First-principles data

When Ag2In2Se3Te [C2] is calculated with LDA, the volume is 27.8 Å³/atom. In experiments on AlAs (F-43m) at ambient pressure, the volume is 22.67 Å³/atom (diffraction). We ran PET-OMat-S+D3(BJ) (machine-learned potential) on WZ aluminum arsenide (at 1 GPa) and found that its volume is 22.5 Å³/atom. We ran PBEsol on GaIn2Ir2Pd [I4mm] and found that its volume is 15.8 Å³/atom. When Br5ClCsInZn [P1] is calculated with r2SCAN, the volume is 36.4 Å³/atom.